the lead zirconium vanadium oxide PbZrV2O8 (No. 164) was studied in r2SCAN, where its volume equals 16 Å³/atom. C14H14B2N2NiO8S4 (No. 2) was studied in r²SCAN+rVV10, where its volume equals 11 Å³/atom. Experiment gives it a volume of 11.35 Å³/atom (298 K, diffraction). Within r²SCAN+rVV10, NaTlSr2Br6 (R3) is found to have a volume of 36 Å³/atom. Within r2SCAN, the Mg-Rh-Ga compound Mg3RhGa (No. 63) is found to have a volume of 18 Å³/atom. SbAs3 (No. 59) was studied in r2SCAN, where its volume equals 24 Å³/atom. the rubidium potassium thallium bromide Rb2KTlBr4 (No. 10) was studied in r²SCAN+rVV10, where its volume equals 38 Å³/atom. Within r2SCAN, the Ca-Zn-Ga compound CaZnGa3 (No. 107) is found to have a volume of 19 Å³/atom. Within r2SCAN, the manganese iron phosphide MnFeP2 (No. 31) is found to have a volume of 12 Å³/atom. the sodium lithium copper telluride Na2LiCuTe2 (No. 72) was studied in r2SCAN, where its volume equals 24 Å³/atom. Within r2SCAN, the potassium nickel selenide KNi2Se3 (No. 166) is found to have a volume of 23 Å³/atom. Within r²SCAN+U, Ni2TeO6 (No. 136) is found to have a volume of 10 Å³/atom. Rb5AuO2Te (P4/mmm) was studied in r²SCAN+rVV10, where its volume equals 33 Å³/atom. the francium radium iodide Fr2RaI4 (No. 12) was studied in r²SCAN+rVV10, where its volume equals 53 Å³/atom. Within r2SCAN, the magnesium indium vanadium nitride Mg2InVN4 (No. 31) is found to have a volume of 13 Å³/atom. PbFCl-type PmOCl was studied in r2SCAN, where its volume equals 18 Å³/atom. Within r2SCAN, the Mg-Mn-Pd compound Mg2MnPd3 (No. 12) is found to have a volume of 15 Å³/atom. the Fe-Co-Ni compound Fe3CoNi6 (No. 11) was studied in r2SCAN, where its volume equals 11 Å³/atom. Within r2SCAN, the manganese germanide MnGe2 (No. 140) is found to have a volume of 15 Å³/atom. CsPr(SeO4)2 (No. 147) was studied in r2SCAN, where its volume equals 20 Å³/atom. the Ti-Nb-Ga compound Ti3NbGa2 (No. 123) was studied in r2SCAN, where its volume equals 16 Å³/atom. La2Ni4Ge3Sb (P-4m2) was studied in r2SCAN, where its volume equals 18 Å³/atom. Within r2SCAN, the Pd-Sn compound Pd3Sn2 (No. 72) is found to have a volume of 19 Å³/atom. Within r2SCAN, the Ba-Sr-Ga-Sn compound Ba2SrGa2Sn2 (No. 71) is found to have a volume of 34 Å³/atom. C15H10N4O2 (No. 2) was studied in r²SCAN+rVV10, where its volume equals 10 Å³/atom. FeBPO4(OH)2 (P3221) was studied in r²SCAN+U, where its volume equals 9 Å³/atom. Rb2CuGeCl5 (Cmc21) was studied in r²SCAN+rVV10, where its volume equals 27 Å³/atom. CoPSe (No. 29) was studied in r2SCAN, where its volume equals 15 Å³/atom. Pd7Te4 (P21212) was studied in r2SCAN, where its volume equals 20 Å³/atom. SrC2O4·H2O (P-1) was studied in r2SCAN, where its volume equals 12 Å³/atom. Experiment gives it a volume of 12.10 Å³/atom (300 K, diffraction). the Nb-Pd-Cu compound NbPd5Cu2 (No. 139) was studied in r2SCAN, where its volume equals 14 Å³/atom. the Pd-Zn-In compound Pd6ZnIn (No. 123) was studied in r2SCAN, where its volume equals 15 Å³/atom. Within r2SCAN, the Tb-Ag-Ga compound Tb3Ag3Ga8 (No. 71) is found to have a volume of 19 Å³/atom.